Computed values

RbPbTe2 (I4/mcm) by GGA-PBEsol -> formation energy -0.52 eV atom⁻¹
Mn2RuGa3 (P4/mmm) by r²SCAN -> volumetric mass density 8.201 g/cm³, average nearest-neighbor distance 2.623 Å, unit-cell parameter a 3.020 Å, c-axis length 18.66 Å, mean distance d_avg of the 12 nearest atoms from the Ru site 2.720 Å
KVTe2O8 (C2/m) by SCAN (remark: doubtful: it includes the strain energy of another functional's geometry) -> formation energy -1.43 eV atom⁻¹
Ni2CuAl4 (R-3m) by r²SCAN -> formation energy -0.25 eV atom⁻¹
HfNiSi3 (P2/m), +1.6% biaxial strain in the (100) plane, other dimensions held by GGA-PBEsol -> density of states within about 0.2 eV of the Fermi energy 0.199 states/eV per atom, E(ε) − E(0) 9.091 meV/atom, half-trace of the in-plane stress tensor (compression negative) 6.045 GPa
CoZn2Ge (P6_3/mmc) by r²SCAN -> formation energy -0.07 eV atom⁻¹
In2Ga4AlSb7 (R3m), +4.5% biaxial strain in the (11-20) plane, other dimensions held by GGA-PBEsol -> E(ε) − E(0) 39.28 meV/atom, half-trace of the in-plane stress tensor (compression negative) 4.213 GPa
BaHfAsPO8 (Cm), +1.6% biaxial strain in the (100) plane by HSE (remark: doubtful) -> harmonic average of the effective mass of holes over crystal directions 3.718 m_0
Tl2WBr6 (Fm-3m), -3% biaxial strain in the (111) plane by HSE (remark: doubtful: the cells may be in different spin or electronic states, so their differences needn't come from the stated change) -> density of states within about 0.2 eV of the Fermi energy 0.809 states/eV per atom, E(ε) − E(0) 1.638 meV/atom, half-trace of the in-plane stress tensor (compression negative) -1.161 GPa
MgSc2Rh (P4/mmm) by r²SCAN (remark: doubtful) -> average Fermi velocity 3.415 10⁵ m/s
BeHg2SSe2 (Cmc2_1) by r²SCAN -> θD from elastic constants 211.1 K
Ca4MgIn3 (R-3m) by PET-OMat-S (machine-learned potential) -> volume per atom 29.1 Å^3/atom
ordered ZnS0.25Te0.75 (P-43m) by PBE0 (remark: doubtful: the k-points may have missed a band edge, or a crossing of bands) -> calculated energy gap 2.62 eV
Pt (Fm-3m), -2.4% uniaxial strain along [001] by EAM (force field) -> E(ε) − E(0) 1.073 meV/atom, uniaxial stress (tension positive) -0.876 GPa
B2 TiAu (Pm-3m) by r²SCAN+rVV10 (remark: doubtful) -> net spin moment 0.57 Bohr magnetons per atom
Mn3IrRhSe8 (Cm) by PBEsol+DMFT (remark: not the ground state) -> largest long-lived d-shell local moment in the paramagnetic state 4.299 Bohr magnetons, largest instantaneous d-electron local moment 4.362 Bohr magnetons
ordered InSb0.5As0.5 (P-6m2), at 4 GPa by r²SCAN -> unit-cell parameter a 4.013 Å, c-axis length 21.05 Å, volumetric mass density 7.233 g/cm³, average nearest-neighbor distance 2.869 Å, shortest As–X distance (X in the first shell) 2.789 Å, longest As–X distance (X = first-shell neighbor) 2.872 Å
Sn7C (Pmm2) by MS2 -> density of states within about 0.2 eV of the Fermi energy 0.182 states/eV per atom
Si2GeO6 (C2) by GGA-PBEsol -> volume per atom 13.1 Å^3/atom
ordered Ni3Al0.5Ga0.5Si2 (P6/mmm) by r²SCAN+rVV10 -> formation energy -0.48 eV atom⁻¹
LiNbRuGe (F-43m) by r²SCAN -> compression modulus 181 GPa
HfTiCSi (R3m) by SCAN -> calculated energy gap 0.00 eV
hexagonal MoP, -2% biaxial strain in the (11-20) plane by r²SCAN -> volume per atom 14.1 Å^3/atom; vs observed: unstrained MoP (P-6m2): volume 14.35 Å³/atom (diffraction)
PdCo2Pt5Ni2 (P2/m) by r²SCAN -> density of states within about 0.2 eV of the Fermi energy 0.826 states/eV per atom, degree of spin polarisation around EF -51.12 %, Hill-averaged shear modulus GH 88.94 GPa, Hill-averaged Young's modulus 235.5 GPa, highest spin magnetic moment among all atomic sites 2.215 Bohr magnetons, Hill-averaged Poisson ratio 0.324
InBP2 (P3m1), +1.5% biaxial strain in the (0001) plane by TPSS -> density of states within about 0.2 eV of the Fermi energy 0.093 states/eV per atom
ε-NbN, at 1.5 GPa, started as P63/mmc by r²SCAN -> volume per atom 10.8 Å^3/atom; vs observed: NbN (Fm-3m) at ambient pressure: volume 10.52 Å³/atom (diffraction)
NiPt (Amm2) by EAM (force field) -> volume per atom 12.5 Å^3/atom
ZrPdAg (I4mm) by GGA-PBEsol -> compression modulus 150 GPa
InTeO3H (P-1) by GGA-PBEsol -> strong-absorption edge at α = 10 × 10⁴ cm⁻¹ 3.057 eV, reflectance R at λ = 589 nm 18.77 %, n(589 nm) 2.528, extinction coefficient k at 589 nm 0.040, n(193 nm) 1.894, extinction coefficient k at 193 nm 1.406
ordered Hf0.75Ti0.25Pd3 (P-3m1) by r²SCAN+D3(BJ)-ATM -> formation energy -0.83 eV atom⁻¹
Cs2CdSbH (P2_1/m), on the lattice of Cs2CdAsH by HSE -> calculated energy gap 1.70 eV
Cu7Pb (Fm-3m) by SevenNet-0 (machine-learned potential) -> Hill-averaged shear modulus GH 26.85 GPa, Hill-averaged Young's modulus 74.19 GPa, elastic stiffness c11 124.5 GPa, elastic stiffness c12 94.07 GPa, elastic stiffness c44 39.24 GPa, Hill-averaged Poisson ratio 0.381